First-principles data

When C3H7O2N (#2) is calculated with r2SCAN+rVV10, the enthalpy of formation is -0.50 eV per atom. Measurements on it find a formation enthalpy of -517.1 kJ/mol. We ran DFT (r2SCAN) on Pt2Rh9Ru (#123) and found that its bare Drude plasma energy is 7.33 eV, its minimum Drude plasma frequency over polarization directions is 6.40 eV, its position of the lowest plasmon resonance is 8.96 eV, its −Re(ε)/Im(ε) at a wavelength of 633 nm is 1.1, its total solar absorptance of an opaque surface is 17 % and its visible transmittance T_vis at a film thickness of 10 nm is 10 %. We ran DFT (r2SCAN) on FeHfB4 (#65) and found that its mean atoms-in-molecules (AIM) basin volume for Hf is 11.2 Å3, its mean atoms-in-molecules (AIM) basin volume for Fe is 9.1 Å3 and its mean atoms-in-molecules (AIM) basin volume for B is 7.9 Å3. We ran DFT (r2SCAN) on TaSrAsO6 (#149) and found that its ratio of bulk to shear moduli (K/G) is 2.19, its longitudinal sound velocity is 5.48 km s⁻¹, its speed of sound (transverse waves) is 2.92 km s⁻¹, its average speed of sound is 3.26 km s⁻¹, its Debye temperature is 407 K and its minimum lattice thermal conductivity κ_min is 1.1 W/m-K. When K2PuBr4Cl2 (C2/m) is calculated with r2SCAN+rVV10, the effective hole mass along a direction tilted 5° from the c axis is 1.7 m_0, the m*h,b is 12 m_0 and the m* of holes at 5° from the normal to (100) is 16 m_0. We ran r2SCAN+rVV10 on Tl2SbCl5 (C2) and found that its volume per atom is 34.5 Å³ per atom. We ran r2SCAN shifted to the HSE06 gap on magnesiotaaffeite-2N'2S (Al8BeMg3O16) and found that its E_onset (direct absorption, α = 1/μm) is 7.37 eV, its computed onset–gap separation (E_onset − E_gap) is 0.02 eV, its E_onset (direct absorption, α = 10/μm) is 7.87 eV, its optical absorption coefficient for vertical transitions at a wavelength of 589 nm is 0.00 per μm and its ideal PCE at 0.5 μm absorber thickness (direct transitions only) is 0.0 %. We ran r2SCAN+U on CoSO4 (#152) and found that its magnetic moment is 0.00 μB per atom.